Simulation summary

r2SCAN meta-GGA gives Ag$_2$RuFeO$_8$ (I$\bar{4}$) a volume of 12.2 Å³/atom.
DFT-LDA gives HfZr3Ir4Sb4 (P-42m) a volume of 20.9 Å³/atom.
rev-vdW-DF2 gives HfSn2S2TeSe3 (Cm) a volume of 26.0 Å³/atom.
r2SCAN meta-GGA predicts that SrBa$_3$N$_2$FBr (Pm) has a volume of 24.9 Å³/atom.
As measured, MgV2O6 (C2/m) has a volume of 11.28 Å³/atom (diffraction). DFT (PBEsol) gives MgV2O6 (C2/c) a volume of 13.6 Å³/atom.
DFT (PBEsol) predicts that Zr2InGa (P4/mmm) has a volume of 19.7 Å³/atom.
r2SCAN meta-GGA gives Sc$_6$C$_2$Bi$_3$ (I4/mmm) a volume of 21.8 Å³/atom.
HSE06 hybrid DFT predicts that NbAu5 (P2/m) has a volume of 17.6 Å³/atom.
DFT-LDA gives Ge$_3$C (Imm2) a volume of 16.8 Å³/atom.
MACE-MPA-0 (machine-learned potential) gives Ir2CoNi (I-4m2) a volume of 12.8 Å³/atom.
BEEF-vdW gives PdV$_8$ (I4/mmm) a volume of 13.7 Å³/atom.
r2SCAN meta-GGA gives Cu$_3$Ca$_3$AsPSb (P$\bar{6}$2c) a volume of 19.4 Å³/atom.
r2SCAN meta-GGA predicts that Zn$_2$Mg$_2$Hg$_2$SSe$_5$ (Cm) has a volume of 25.5 Å³/atom.
OFR2 gives VHf$_6$Sb$_2$ (P$\bar{6}$2m) a volume of 20.6 Å³/atom.
HSE06+D3 gives Ga$_5$AlIn$_2$Te$_4$S$_4$ (Cm) a volume of 27.3 Å³/atom.
r2SCAN meta-GGA gives Bi$_4$Pt$_2$Ni$_2$Ti$_3$ (C2) a volume of 21.3 Å³/atom.
r2SCAN meta-GGA gives Ag$_6$SbAsO$_8$ (P23) a volume of 15.0 Å³/atom.
r2SCAN meta-GGA predicts that BeZnCd4Te6 (Cm) has a volume of 31.6 Å³/atom.
MACE-MPA-0 (machine-learned potential) gives IrBa$_3$O$_6$ (C2/m) (remark: not the ground state) a volume of 17.5 Å³/atom.
r2SCAN meta-GGA predicts that Ge2Si7C3 (Cm) has a volume of 15.1 Å³/atom.
GAM predicts that CaSO (Imm2) has a volume of 18.9 Å³/atom.
SevenNet-l3i5 (machine-learned potential) predicts that Hf$_3$Nb$_3$GeSi$_2$ (P$\bar{6}$2m) has a volume of 18.1 Å³/atom.
PET-OMat-S (machine-learned potential) gives YCrFeCoC (Pmmm) a volume of 12.6 Å³/atom.
r2SCAN meta-GGA predicts that SnSrBaGe (C2) has a volume of 34.4 Å³/atom.
In the lab, GaP (F-43m) shows a volume of 20.24 Å³/atom (diffraction). PET-OMAD-S+D3(BJ) (machine-learned potential) predicts that hexagonal GaP has a volume of 19.5 Å³/atom.
r2SCAN meta-GGA gives BiCo$_2$Nb$_6$Sb (Pm) a volume of 18.2 Å³/atom.
DFT (PBEsol) predicts that Ti5Ni6Al (Immm) has a volume of 12.8 Å³/atom.
DFT (PBEsol) predicts that SnCaRb$_2$ (Cmcm) has a volume of 49.5 Å³/atom.
SevenNet-0 (machine-learned potential) predicts that Bi$_3$SbO$_6$ (Pc) has a volume of 17.0 Å³/atom.
DFT (PBEsol) predicts that Al$_2$In$_4$P$_3$Sb$_3$ (Cm) has a volume of 28.0 Å³/atom.
SOGGA predicts that LaYCu2Hf4N8 (Amm2) has a volume of 12.0 Å³/atom.
PET-OMAD-S (machine-learned potential) gives CuRu$_4$Zr$_5$ (P4/mmm) a volume of 16.9 Å³/atom.